Computed values

Formula, Space group, System, Functional, Remark, Result, observed
β-CSi, -, "chromium-on-silicon substitution, most stable geometry for each charge state", DFT (r2SCAN), not checked against measurements, E(+/0) - E_VBM 0.07 eV; pressure coefficient of ε(+1/0) − E_V 10 meV/GPa; pressure coefficient of the energy separation from the (+1/0) level up to the CBM -13 meV/GPa, "CSi (4H, P63mc): defect level below the conduction band = 0.15 eV (for Cr, donor)"
HCHO* → CH2* + O* on the Si-terminated TaSi2(10-12) surface, -, -, rev-vdW-DF2, the surface itself rearranges, "length of the breaking C-O bond in the transition state 1.83 angstrom; magnitude of the imaginary vibrational wavenumber at the saddle point, slab kept rigid 524 cm⁻¹; net atomic Bader charges summed over the adsorbate in the transition state -1.45 e; ΔE_ZPE‡ for the forward reaction -0.08 eV", -
CrB-type BV, Cmcm, lattice parameters ordered b > a > c, RPBE, -, a 3.065 angstrom; unit-cell edge length b 8.081 angstrom; length of lattice vector c 2.984 angstrom, "a = 3.1, b = 8.17, c = 2.98 Å (diffraction, on the paper's own axes)"
"the aqueous conversion of [Ni(NO3)2(H2O)4] (octahedral, triplet, ligand bound by 2 O) to [Ni(NO3)2(H2O)2] (octahedral, triplet, ligand bound by 4 O)", -, "balanced by liquid water; ligand, in any protonation state: nitrate", r²SCAN-D4/SMD//B3LYP-D4 with no outer waters, not checked against measurements, standard Gibbs energy difference (products − reactants) at 25 °C 10.6 kJ mol⁻¹, -
Ti at the Ru(0001)/TiN(001) coincidence interface, -, "1 solute per 1.01 nm², 16:11 surface unit cell match, twist angle 4.3°, TiN strain 3.1% and -0.2%", RPBE, "the same calculation in r2SCAN missed its lab check; an idealized interface, with no sites tried inside the TiN", "Δ(2γ_int) per solute atom in the Rice-Wang model, solute on the Ru fracture surface (negative = embrittling) 0.20 eV", -
amorphous InGaZnO4 of low density (5.53 g/cm³), -, "Zn atom (bonded to 4 O at 1.93 to 2.10 Å), defect-free, quenched sample 3", DFT (r2SCAN), such values missed their lab check; a learned potential made the glass, ⁶⁷Zn C_Q 21.2 MHz; quadrupolar asymmetry 0.33, -
gaseous In(hmds), -, name: (bis(trimethylsilyl)amido)indium, ωB97M-V//ωB97X-D3(BJ), -, In 5p contribution to the orbital occupied by the extra electron at the optimized anion geometry 95 %; root-mean-square orbital radius r_rms of the excess electron (relaxed anion) 2.8 angstrom, -
the hcp Ru(0001) / 7.2 Cl atoms per nm² / CsCl-type RuAl(110) junction, -, "listed from the bottom up, matched at 15:8 surface cells, strained by up to 2%, close-packed rows parallel", r²SCAN + Landauer transport, this method missed its lab check on sharp joins of pure metals; an idealized interface; it has moments that may be an artifact; a lower structure may exist, AR 2.70 fΩ m²; average probability that an electron coming from the lower Ru is reflected 82.2 %; R̄ for electrons incident from the upper RuAl 78.1 %; specific Landauer conductance (per unit area) 0.2969 ×10¹⁵ S/m², -
"Ti-site co-substituted BaTiO3 perovskite (1 Al + 1 Ta, 8-f.u. cell)", -, "energetically preferred among the configurations studied, no residual stress, space group No. 8 (Cm), a ≤ b ≤ c (pseudocubic), monodomain at 0 K with strain held fixed", r²SCAN+rVV10 with PBEsol's Born charges and ε∞, "this method missed its lab check; seems to include a switch that may be irreversible; the cell is polar, so this may be a frozen ferroelectric's response", "large-signal ε_r (E ∥ b, ±1 MV/cm) 108; electric-field-induced polarisation at 1 MV/cm along the stiffer of +b and −b 5.01 μC/cm2; volumetric capacitive energy density at 1 MV cm⁻¹ along b, for the field sign giving the smaller induced polarization 2.39 J/cm³; induced dipole moment per unit volume at 1 MV/cm along the dielectrically softer sense of b 13.85 μC/cm2; energy stored per unit volume in a 1 MV/cm field along the softer of the ±b directions 5.47 J/cm³", -
AlHfPt, P-62m, relaxed using the r2SCAN functional, PBEsol + Boltzmann transport with a constant mean free path, the same calculation in r2SCAN missed its lab check; so anisotropic that a polycrystal's value can lie far from the mean, low-field ordinary Hall constant at 295 K for a field applied along the a direction (positive if hole-like) 5.02 ×10⁻¹⁰ m³/C; weak-field ordinary Hall constant at 295 K for a c-axis field (positive if hole-like) 4.63 ×10⁻¹⁰ m³/C; directional mean of the ordinary Hall coefficient for ω_cτ ≪ 1 at 295 K (R_H < 0 for electrons) 4.89 ×10⁻¹⁰ m³/C, -
gas-phase protolysis NiCp2 + N2H4 → Ni(NH2NH)Cp + CpH, -, -, ωB97X-D3(BJ), -, "bond length r(Ni–C) (reactant 1, reacting bond) 2.19 angstrom; Mayer bond order of the first reactant's reacting nickel–carbon bond 1.87; Ni partial charge in the first reactant (Hirshfeld scheme) 0.23 e; bond distance d(H–N) (reactant 2, reacting bond) 1.02 angstrom; Mayer bond order of the reacting H-N bond in the second reactant 0.99", -
"Mg and Ta co-doped wurtzite GaN (25% and 12.5% of cation sites, respectively)", -, "no applied stress, one quasirandom Ga30Mg12Ta6N48 supercell, lowest-energy route found for polarity inversion of 48 f.u., path unconstrained", r²SCAN+rVV10, -, V_TS per cation 24.48 Å3; c/a (TS) 1.615; computed electronic band gap (at the transition state) 2.03 eV, -
6-cation-layer unsupported (112) slab of anatase TiO2 (space group I41/amd), -, with 1 × (3 O → 2 N) substitution on each surface per 29 Å² cell, r²SCAN+rVV10, not checked against measurements; the k-mesh can miss a band edge, "EA (bulk band edge, mean of both faces) 4.56 eV", -
the reaction Si3H8* → SiH3SiH2* + SiH3* on Si-terminated C49-TiSi2(021) (axes a < c < b), -, -, rev-vdW-DF2, further bonds break past the saddle, "length of the breaking Si-Si bond at the TS 3.11 angstrom; magnitude of the imaginary vibrational wavenumber at the saddle point, slab kept rigid 177 cm⁻¹; net atomic Bader charges summed over the adsorbate in the transition state -0.65 e; ΔE_ZPE‡ for the forward reaction -0.06 eV", -
isolated neutral Nb–Sn atom pair, -, "lowest state found, referenced to the free atoms", scalar-relativistic Hartree-Fock, not checked against measurements, energy relative to the separated atoms at R = 0.35 Å 8188.5 eV; energy relative to the separated atoms at R = 0.4 Å 5617.5 eV; energy relative to the separated atoms at R = 0.45 Å 4009.7 eV; energy relative to the separated atoms at R = 0.5 Å 2966.6 eV; energy relative to the separated atoms at R = 0.6 Å 1717.2 eV; energy relative to the separated atoms at R = 0.7 Å 1012.5 eV, -
SiO2 on Si(001) (model 2), -, "Si atom (bonded to 2 O at 1.60 to 1.62 Å, 1 N at 1.72 Å and 1 Si at 2.39 Å; bonded to the added N; 0.6 Å into the Si from the interface) at a regular Si-Si bond with added H and NH2 (charge 0; 0.4 Å into the Si from the interface) in a stack", r²SCAN ΔSCF on HSE06 geometries, atoms' shifts narrowly missed their lab check; one small model of the interface; the frozen core made Si's shifts 12% too large in test molecules, ΔBE(Si 2p) vs. the interior mean of defect-free Si 2.17 eV, -
amorphous HfO2 film on amorphous SiO2, -, Si atom (bonded to 1 H at 1.46 Å and 3 O at 1.61 to 1.65 Å; bonded to the added H; 1.8 Å into the amorphous SiO2 from the interface) at interstitial H (charge -1; 3.0 Å into the amorphous SiO2 from the interface) in a stack, PBEsol ΔSCF on HSE06 geometries, atoms' shifts narrowly missed their lab check; one small model of the interface; includes a wider rearrangement of the stack; the frozen core made Si's shifts 12% too large in test molecules, Si 2p chemical shift relative to the same atom in the absence of the defect -0.97 eV; initial-state component of the Si 2p CLS vs. the same atom in the defect-free cell -0.90 eV; contribution of final-state screening to the silicon 2p XPS shift compared with the same atom without the defect -0.07 eV, -
"NH2/NH-terminated β-Si3N4(0001) (6.0 NH2 nm⁻², 6.0 NH nm⁻²)", -, "reaction N-HfCl3* + NH3 → N-HfCl2(NH2)* + HCl (co-reactant's ligand exchange; following N-H* + HfCl4 → N-HfCl3* + HCl; the grafted Hf is bonded to one N and three NH2 of the surface), in-plane supercell area 1.50 nm²", transition-state theory on HSE06-D3(BJ)//r²SCAN+rVV10, r2SCAN+rVV10 missed its lab check on barriers; the products lie above the transition state, "base-10 logarithm of the rate constant (s⁻¹) at 300 °C, with the adsorbed state as the initial state -1.6; base-10 logarithm of the rate constant (s⁻¹) at 400 °C, with the adsorbed state as the initial state 0.3", -
HfO2, Pca21, "C on O's site next to F on O's site, in its lowest form at each charge", DD-r²SCAN, not checked against measurements, "relaxation volume ΔV_rel of the -3 charge state, Fermi energy at the valence band edge 12.8 Å3; relaxation volume ΔV_rel of the -3 charge state, Fermi energy at the conduction band edge 7.4 Å3", -
gas-phase dissociation SiCl2(NMe2)⁻ → SiCl(NMe2) + Cl⁻, -, -, ωB97M-V//ωB97X-D3(BJ), not checked against measurements, D(0 K) 1.38 eV, -
V_O with added H near the a-SiO2/a-InGaZnO4 interface (model 2), -, distance from interface 2 into the amorphous InGaZnO4: 1.3 Å, DFT (r2SCAN), "one site in one model; a lower structure may be missing; the passivant doesn't stay bonded at the defect; binding against interstitial H probably comes from the glass's unlike sites, not an attraction; its depth differs with its charge; not checked against measurements", "binding energy versus interstitial H 5.0 Å into amorphous InGaZnO4, positive if bound, E_F at the center of the a-InGaZnO4 band gap 0.86 eV", -
rock-salt LuS, -, -, DFT (r2SCAN), not checked against measurements; the phonons aren't converged, "λ_ep 0.881; transport lambda from the Eliashberg transport spectral function, 2∫α²_trF(ω)/ω dω 1.29; ω_ln (log-averaged phonon frequency) 9.99 meV", -
amorphous In-Ga-Zn-O (In:Ga:Zn = 4:2:3), -, "In atom (bonded to 5 O; 3.49 Å from the defect) at an O vacancy holding one H (charge +1; as H on metal; the missing O was bonded to 3 In and 1 Zn; nearest metals In at 2.1 Å, In at 2.3 Å, Zn at 2.4 Å, In at 2.7 Å and Zn at 3.1 Å)", LAK on r²SCAN geometries, "such values missed their lab check, which had only other elements; a learned potential made the glass", ¹¹⁵In quadrupole coupling C_Q (eQV_zz/h) 135 MHz, -
amorphous In-Ga-Zn oxide (In:Ga:Zn = 4:1:1), -, "In atom (bonded to 5 O; 1.79 Å from the defect) at an O vacancy holding one H (charge -1; as H on metal; the missing O was bonded to 2 In and 1 Ga; nearest metals In at 1.7 Å, In at 1.8 Å, In at 2.1 Å, In at 3.0 Å and In at 3.6 Å)", DFT (r2SCAN), "not checked against measurements; a learned potential made the glass; it may ionize in a larger cell; metals trap two of the electrons, and in HSE06 such forms are almost never as stable as charge +1; without the cell's charged background, about 0.2 eV higher per unit of positive charge; with the core hole its sign may differ", initial-state indium 1s core-electron binding energy minus its mean value in the film without defects 0.24 eV; defect-induced initial-state shift in the In 1s binding energy of the same atom 0.39 eV, -
Fe on Ag(110) in pseudomorphic registry, -, -, rev-vdW-DF2, the same calculation in r2SCAN+rVV10 missed its lab check on wetting, "energy per atom to add ML 1, referenced to strain-free bulk metal (negative if wetting) 1.63 eV; energy per unit area to cover the bare substrate with one monolayer taken from the bulk metal 2.18 J m-2; E_b per atom at 1 ML vs. free atoms (positive = bound) 3.41 eV; energy of the substrate-capped first monolayer relative to the uncapped overlayer, per film atom -0.27 eV", -
gas-phase reaction Ge(NMe2)4 + NH3 → Ge(NH2)(NMe2)3 + HNMe2, -, -, ωB97M-V//PBE0-D3(BJ), not checked against measurements, "heat of reaction at 298 K (ΔH, negative if exothermic) 5.0 kJ mol⁻¹; ΔG_r at 298 K and 1 bar -7 kJ mol⁻¹; ΔG_r at 500 K and 1 bar -16 kJ mol⁻¹; ΔG_r at 700 K and 1 bar -25 kJ mol⁻¹", -
bare Mo(110) surface, -, "dicarbonyl(methylcyclopentadienyl)(nitrosyl)molybdenum adsorbed on a full inhibitor layer of bis(dimethylamino)dimethylsilane (bound by SiMe2(NMe2)2 → SiC6H17N2* + ½ H2; 2.0 per nm²), in-plane cell area 1.54 nm²", r²SCAN+rVV10, -, "shortest distance from the molecule's O to an inhibitor's H 2.46 angstrom; z(Mo, precursor) − z(top heavy atom, undisturbed layer) 1.9 angstrom; net Bader charge of the adsorbed molecule -0.29 e", -
SiCl3⁺ + Co(CO)3 + 2e⁻ fragmentation channel of gas-phase Co(SiCl3)(CO)3 under electron impact, -, -, r²SCAN-D4//ωB97X-D3(BJ), not checked against measurements; the double hybrid and the other functionals disagree, 0 K thermochemical threshold energy 10.40 eV, -
vacant O site near the boundary between non-crystalline HfO2 and non-crystalline InGaZn4O7, -, "0.2 Å into the amorphous HfO2 from interface 1, total charge 0, reaction: the O vacancy + H2 → 2 H on its cations", RPBE, one path at one site in one model; not checked against measurements, "initial-state energy relative to the isolated neutral site and gas-phase H2 0.99 eV; final-state energy on the reaction path, measured from the unreacted neutral site and isolated H2 -0.24 eV", -
H-covered Si(100)-p(2×1) with all dimers doubly occupied (one H per dimer Si), -, "N atom (in C3CoNO4; bonded to O and Co, and to Si of the surface) of reacted Co(CO)3(NO) (inserted into a surface Si-Si bond), surface coverage 0.85 nm⁻²", HSE06 ΔSCF on r²SCAN+rVV10 geometries, "not checked against measurements; other products may be lower; less sure, as electrons probably drifted into a level that the hole pulls down", N 1s BE shift (ref. N bound to O and Co in Co(CO)3(NO) gas) -5.45 eV, -
amorphous In-Ga-Zn oxide (In:Ga:Zn = 5:1:3), -, "O atom (bonded to 3 In; 1.68 Å from the defect) at interstitial H (charge +1; as a hydroxyl; nearest metals In at 2.5 Å, In at 2.6 Å, In at 2.7 Å, In at 2.7 Å and In at 3.0 Å)", LAK on r²SCAN geometries, such values missed their lab check; a learned potential made the glass, ¹⁷O quadrupolar coupling constant C_Q -3.70 MHz, -
antiparallel bilayer of boron phosphide on WS2 in AbA Ba stacking, -, "registry given bottom first, anions in caps, strained to a shared lattice constant a", optB86b-vdW, not checked against measurements; sensitive to the choice of valence shells, interlayer distance between facing atomic planes 3.474 angstrom, -